Simulation summary

* CaBe2Cl6 (C2/c, monoclinic): r2SCAN+rVV10 magnetic moment 0.0 μB per atom
* LuAsO4 (I4_1/a, tetragonal): r2SCAN meta-GGA mean atomic volume 11 Å³ per atom [measured: LuAsO4 (I41/amd): volume 12.53 Å³/atom (diffraction)]
* LaBi3As4 (Pm-3m): r2SCAN+rVV10 magnetic moment 0.0 μB per atom
* 3R-CuRhO2, temperature: 300: Boltzmann equation in PET-MAD (on a structure that the potential relaxed and DFT didn't) average phonon thermal conductivity at 300 K from Boltzmann transport with an ML potential 47.70 W m-1 K-1, maximum directional lattice thermal conductivity κ_lat at T = 300 K (BTE with MLIP force constants) 48.80 W m-1 K-1, lattice thermal conductivity along the least conductive direction at 300 K (BTE, machine-learned potential) 45.5 W m-1 K-1, κph anisotropy ratio (max/min, 300 K, MLFF + BTE) 1.07, mean phonon thermal conductivity κph at 300 K for isotopically pure material (Boltzmann transport, machine-learned force field) 48.80 W m-1 K-1, phonon ⟨Γ/ω⟩ at 300 K (MLIP, BTE) 4.0 %
* MgAgSb (F-43m): linear response in PBEsol electron-phonon coupling constant λ 0.20
* NaLuTe2 (R-3m, rhombohedral): r2SCAN meta-GGA electronic part of the relative permittivity (εel) 6.64
* CdInSbTe (R3m, rhombohedral): r2SCAN+rVV10 calculated E_gap 0.5 eV
* K2S3 (Cmc2_1, orthorhombic), gap: G0W0: the Bethe-Salpeter equation (on r2SCAN's bands) lowest singlet exciton binding energy from the Bethe–Salpeter equation 0.847 eV, energy difference ΔE between the lowest bright exciton and the lowest singlet state 718 meV, exciton singlet–triplet splitting 445.5 meV
* ordered Cs0.2Li0.8Cl (Pmc2_1, orthorhombic): r2SCAN meta-GGA magnetic moment 0.0 μB per atom
* MnFe7 (R-3m, rhombohedral): r2SCAN meta-GGA enthalpy of formation 0.1 eV atom⁻¹
* SrIn2 (P6_3/mmc, hexagonal): r2SCAN, from the optical spectrum Drude plasma frequency 1.64 eV
* Hg2BrCl (I4mm): r2SCAN+rVV10 magnetic moment 0.0 μB per atom
* Zn4TiSnO8 (Pmc2_1, orthorhombic): PBE0 magnetic moment 0.0 μB per atom
* Rb2PbF6 (P-3m1, trigonal): r2SCAN meta-GGA mean atomic volume 17 Å³ per atom
* Cd2OBr2 (P3m1, trigonal): r2SCAN+rVV10 volumetric mass density 5.77 g/cm3, formation energy ΔEcp relative to the most competing phases 182 meV per atom, cohesion energy 2.67 eV atom⁻¹
* ZnV2O6 (Amm2, orthorhombic): r2SCAN meta-GGA volumetric mass density 4.31 g/cm3, formation energy ΔEcp relative to the most competing phases 152 meV per atom, cohesion energy 5.28 eV atom⁻¹ [measured: ZnV2O6 (C2): density 4350 kg/m³]
* LiPdAlSi (F-43m, cubic): DFT (PBE) mean atomic volume 14 Å³ per atom
* Mg2B2O5 (P-1): r2SCAN+rVV10 calculated E_gap 6.0 eV
* calcite-type MgCO3: HSE06, of the electrons alone, at long wavelengths optical birefringence 0.171, refractive index 1.616 [measured: size of the birefringence 0.191 (magnesite, at 589 nm, uniaxial negative), refractive index 1.634 (calcite type, geometric mean of ordinary (twice) and extraordinary indices)]
* Pm2GeBr2 (R-3m, rhombohedral): a constant relaxation time in r2SCAN with spin-orbit coupling thermopower of the undoped material at 600 K -221 μV K⁻¹, n-type Seebeck coefficient S (CRTA, n = 10²⁰ cm⁻³, T = 600 K) -231 μV K⁻¹, p-type Seebeck coefficient S (CRTA, p = 10²⁰ cm⁻³, T = 600 K) 219 μV K⁻¹
* SrVO2(PO4) (P2_1/c, monoclinic): r2SCAN, at 300 K with vibrations r2SCAN volume at 300 K including vibrational effects 12.84 Å³ per atom [measured: volume 12.65 Å³/atom (diffraction)]
* Li2La3O6 (Fmmm, orthorhombic), no spin: r2SCAN meta-GGA volumetric mass density 6.16 g/cm3, cohesion energy 5.89 eV atom⁻¹, density of states at the Fermi level 0.36 per eV per atom
* K2TiNiAs2 (P-4m2): r2SCAN+rVV10 enthalpy of formation -0.7 eV atom⁻¹
* ordered K0.5Na0.5Cl (Imma, orthorhombic), compare: mixture: PBEsol against the same mixture PBEsol energy relative to the mixture of competing phases 32 meV per atom